Computed values

1. CoAuZn2 (space group P4/mmm, No. 123), (1 1 0) surface plane, d_slab = 4.4 Å: GGA-PBE (remark: doubtful) DOS within ~0.2 eV of EF 0.782 states/eV per atom, DOS spin polarization near EF -47.04 %
2. CsAuIBr2 (space group Fmmm, No. 69): SevenNet-l3i5 (machine-learned potential) (remark: doubtful) highest Gamma-point phonon wavenumber of the calculated cell 213.8 1/cm, formation energy referenced to the I4/mmm phases of CsAuBr3 and CsAuI3 -4.921 meV per atom
3. ScGaAl2O6 (space group R3): RPBE electron effective mass m* 0.49 m₀
4. In8AlGa3P12 (space group P1, No. 1): r²SCAN (remark: doubtful: it includes the strain energy of another functional's geometry) E_f -0.42 eV/atom
5. MoReS4 (space group Pm, No. 6): PBE+D3(BJ) lattice parameter a 5.460 angstrom, cell length b 3.113 angstrom, length of lattice vector c 6.279 angstrom, density ρ 6.668 g/cm³, mean nearest-neighbour distance 2.385 angstrom, cell angle beta (conventional cell) 106.8 °
6. TlBiSeTe (space group R3m), neutral Bi vacancy, 28-atom cell, from the pure elements: PET-OMat-S (machine-learned potential) formation enthalpy 2.67 eV
7. α-magnesium chloride (space group R-3m, No. 166): revPBE+D3(BJ) (remark: doubtful: it includes the strain energy of another functional's geometry) E_f -2.02 eV/atom [experimental value: formation enthalpy -641.7 kJ/mol (298 K, reviewed thermochemical data)]
8. ordered Al0.5In0.25Ga0.25P0.75As0.25 (space group Cm, No. 8): GGA-PBE E_f -0.44 eV/atom
9. RbLiS (space group P4/nmm, No. 129), (1 0 0) surface plane, d_slab = 8.7 Å: HSE06@PBE calculated min. direct gap 3.147 eV
10. YbC6 (space group P63/mmc), neutral C vacancy, 56-atom cell, C-rich: GGA-PBEsol (remark: doubtful) formation enthalpy 3.09 eV
11. ordered Li2Se0.25S0.75 (space group Pm-3m, No. 221): WC electron effective mass m* 0.36 m₀
12. thortveitite (scandium disilicate), Mg_{Sc} center, 16.7% Mg doping: GGA-PBEsol total spin magnetic moment of the cell 1 μ_B, maximum site-projected spin moment 0.199 μ_B
13. Li2AgP (space group P63/mmc, No. 194), (0001) surface plane, d_slab = 3.8 Å: GGA-PBEsol CBM depth below vacuum 1.51 eV
14. Nb3In (space group Pm-3n, No. 223), Zn_{In} center, substituted fraction x = 1/8: GGA-PBEsol substitution energy 0.18 eV
15. Na2CdSiO4 (space group C2221, No. 20), In_{Si} center, substituted fraction x = 1/4: SevenNet-0 (machine-learned potential) substitution energy 6.69 eV
16. ordered MoSe1.5Te0.5 (space group P3m1, No. 156): r²SCAN+rVV10 calculated max. energy gap near EF 0.743 eV, calculated occupied-unoccupied gap 0.743 eV [experimental value: MoSe1.5Te0.5 (alloy, P63/mmc): optical gap 1.42 eV (1 layer, photoluminescence peak)]
17. PbSnSe2 (space group R-3m, No. 166), (11-20) surface plane, d_slab = 4.3 Å: GGA-PBE CBM depth below vacuum 3.38 eV
18. PtPBr (space group P3m1, No. 156), Pt_{Br}^0 center, pure-element reservoirs, 27-atom supercell: rev-vdW-DF2 formation enthalpy 2.05 eV
19. TaMoSe3Te (space group P3m1, No. 156), Se_{i}^0 center, periodic cell with 24 atoms: rVV10 (remark: doubtful: the cells may differ in a second way, such as a distortion that only some of them made, so their differences needn't come from the stated change) DOS within ~0.4 eV of EF 0.347 states/eV per atom
20. NbMoS4 (space group Cm, No. 8), P_{S} center (site 3 of 4), substituted fraction x = 1/24: r²SCAN+D3(BJ) lattice parameter a 12.09 angstrom, cell length b 3.264 angstrom, length of lattice vector c 5.666 angstrom, mean dopant-site bond length (CN = 3) 2.423 angstrom, relative change in volume per atom -0.330 %
21. Ge2Bi2Te5 (space group Cm, No. 8): HSE (remark: doubtful: the k-points may have missed a band edge, or a crossing of bands) calculated energy gap 0.46 eV
22. ZrTaC2 (space group Pmm2, No. 25): GGA-PBEsol DOS within ~0.4 eV of EF 0.276 states/eV per atom
23. SrBiS2F, sheet: WC CBM depth below vacuum 4.40 eV
24. GeCrTe3 (space group R-3, No. 148), 2D sheet, 1L: rev-vdW-DF2 calculated energy gap 0.26 eV [experimental value: bulk GeCrTe3 (R-3): band gap 0.6 eV (indirect, approximate)]
25. HgTe, (110) film, about 7 Å thick: LDA E_vac − E_VBM 5.11 eV
26. white tin (tin), (1 0 0) surface plane, d_slab = 14.6 Å: LDA (remark: doubtful: it includes the strain energy of another functional's geometry) surface formation energy 0.63 J m-2 [experimental value: Sn (I41/amd): mean surface energy 0.685 J/m² (in Sn vapour, wire stretching)]
27. corundum-type V2O3 (space group R-3c), (0001) surface, 9.6 Å film: GGA-PBE DOS within ~0.2 eV of EF 0.517 states/eV per atom, DOS spin polarization near EF 79.02 %
28. Ti3Ag (space group Pm-3m, No. 221), (1 1 1) surface plane, d_slab = 4.7 Å: LDA (remark: doubtful: it includes the strain energy of another functional's geometry) surface formation energy 1.99 J m-2
29. ordered MgZnSi0.5Ge0.5O4 (space group Cm, No. 8): r²SCAN Ge–neighbour distance averaged over the 4 closest atoms 1.772 angstrom, Si–neighbour distance averaged over the 4 closest atoms 1.649 angstrom
30. ordered MgSn0.5Si0.5O3 (space group Cc, No. 9): GGA-PBEsol average volume per atom 11.1 A^3/atom
31. ordered W0.5Mo0.5O3 (space group Pmn21, No. 31), 2D sheet, 2-layer: HSE06@PBE calculated min. direct gap 3.782 eV
32. ZrMo2 (space group I41/amd, No. 141), v_{Zr}^0 center, in-plane strain: -0.8% biaxial, plane: (001), cell size: 24 atoms, μ_Zr at the Zr-rich limit: r²SCAN (remark: doubtful: it includes the strain energy of another functional's geometry) formation enthalpy 5.46 eV